First-principles data

LaTeF (P63/mmc)
functional: DFT-r2SCAN
effective mass of electrons: 0.33 m₀

Sr3PbO4 (I4mm)
functional: rVV10
effective mass of electrons: 0.84 m₀

NiPt2Ru3 (P4/mmm), -0.75% (100) biaxial strain
functional: DFT-r2SCAN
remark: without LO-TO splitting
maximum zone-center phonon frequency (no LO-TO splitting): 256 cm^-1

GeNiO3 (R3c), constrained to the NiSnO3 lattice
functional: DFT-r2SCAN
total magnetic moment per atom: 0.40 μ_B/atom

BiLaRb2S2Te2 (P2/m)
functional: BLYP
theoretical band-gap energy: 1.80 eV

AuTi3 (P4/mmm), +2% (001) biaxial strain
functional: BEEF-vdW
remark: without LO-TO splitting
maximum zone-center phonon frequency (no LO-TO splitting): 291 cm^-1

AlAs3Bi3In5 (P3m1)
functional: DFT-PBEsol
lowest zone-center optical phonon frequency (negative if imaginary): 17.92 cm^-1

Li2S2Sr (P-3m1)
functional: DFT-PBEsol
lowest zone-center optical phonon frequency (negative if imaginary): 157.4 cm^-1
orientation-averaged phonon thermal conductivity at 300 K: 6.705 W/m·K
lattice thermal conductivity κ⊥ (normal to c) at 300 K: 6.806 W/m·K
c-axis κ_lat at 300 K: 6.502 W/m·K
average κL at 300 K (isotopically pure): 6.776 W/m·K
direction-averaged optical dielectric constant: 4.444

orthorhombic O5V2 (Pmmn)
functional: DFT-PBEsol
V/N: 12.7 Å³ per atom
observed: volume = 12.80 Å³/atom (292 K, diffraction)

AsPRu (Pmn2_1), +3% (001) biaxial strain, out-of-plane dimension fixed
functional: DFT-HSE06
theoretical minimum direct energy gap: 1.444 eV

HgMgO2 (R-3m), at 16 gigapascals
functional: TM
V/N: 11.8 Å³ per atom

Hg4SSeTe2 (I-42m), -2.4% uniaxial deformation along [110]
functional: BEEF-vdW
remark: without LO-TO splitting
maximum zone-center phonon frequency (no LO-TO splitting): 206 cm^-1

Ag6Ca3Ga2Sr (R3m)
functional: DFT-PBEsol
V/N: 21.2 Å³ per atom

Al4In3P4Sb3 (R3m)
functional: DFT-HSE06
heat of formation: -0.31 eV/atom

Ti2TaAl9 (Fmmm)
functional: PBEsol+DMFT
largest lasting magnetic moment of any d shell in the paramagnetic regime: 0.140 μB
largest instantaneous d-shell magnetic moment: 1.661 μB
quasiparticle mass enhancement: 1.110

B2GeMgN4 (I-42m), -2.4% uniaxial deformation along [100]
functional: rev-vdW-DF2
V/N: 8.5 Å³ per atom

Hf2RhZr (P4/mmm), +1.6% uniaxial deformation along [110]
functional: DFT-HSE06
remark: without LO-TO splitting
maximum zone-center phonon frequency (no LO-TO splitting): 184 cm^-1

BiNbO4 (C2/c), +2% (001) biaxial strain
functional: HSE06+BSE
lowest direct exciton binding energy: 0.354 eV
lowest bright exciton energy: 3.701 eV
refractive index at 589 nm including excitonic effects: 2.570

Hf2ZrC2N (I4mm)
functional: PET-OMAD-S (machine-learned potential)
remark: without LO-TO splitting
maximum zone-center phonon frequency (no LO-TO splitting): 615 cm^-1

HfMoN3Zr (P6_3mc)
functional: DFT (LDA)
DOS within ~0.4 eV of EF: 0.437 states/eV per atom

Ir3Pt3V2 (P-6m2)
functional: HSE12s
DOS within ~0.2 eV of EF: 0.674 states/eV per atom

Ir (I4/mmm)
functional: DFT-r2SCAN
V/N: 14.7 Å³ per atom
observed: Ir (Fm-3m): volume = 14.15 Å³/atom (diffraction)

Al4AsNP2 (Pmm2)
functional: DFT-PBEsol
remark: doubtful
hole effective mass mh* harmonically averaged over directions: 0.367 m₀

Br12CsPb4Rb3 (Pm)
functional: DFT-PBEsol
heat of formation: -1.40 eV/atom

CsO4Se (P-1)
functional: MACE-MPA-0 (machine-learned potential)
Voigt–Reuss–Hill shear modulus: 4.95 GPa
polycrystalline Young's modulus (Hill): 12.85 GPa
Voigt-Reuss-Hill Poisson ratio ν_VRH: 0.297
longitudinal wave velocity of the polycrystalline aggregate: 2.180 km s⁻¹
vt (polycrystal): 1.171 km s⁻¹
Debye temperature (elastic): 140.8 K

ScPtP (F-43m)
functional: DFT-r2SCAN
hole effective mass mh* harmonically averaged over directions: 0.114 m₀

TiMo2AlC2 (P63/mmc)
functional: PET-MAD-S 1.6 (machine-learned potential)
bulk modulus B: 185 GPa

AlBiInP (Pmc2_1)
functional: DFT-PBEsol
DOS within ~0.2 eV of EF: 0.035 states/eV per atom
Voigt–Reuss–Hill shear modulus: 22.55 GPa
polycrystalline Young's modulus (Hill): 59.33 GPa
Voigt-Reuss-Hill Poisson ratio ν_VRH: 0.316
longitudinal wave velocity of the polycrystalline aggregate: 3.844 km s⁻¹
vt (polycrystal): 1.996 km s⁻¹

C2SiZr (R3m)
functional: TM
theoretical minimum direct energy gap: 0.913 eV

SrTiP2O8 (P-3)
functional: BLYP
V/N: 13.8 Å³ per atom
observed: SrTiP2O8 (C2/c): volume = 12.90 Å³/atom (293 K, diffraction)

Al2N4SnZn (I-42m)
functional: DFT-r2SCAN
low-frequency dielectric constant: 9.5

AsGaInN (Pmc2_1)
functional: rMS-RPBEl
theoretical band-gap energy: 0.00 eV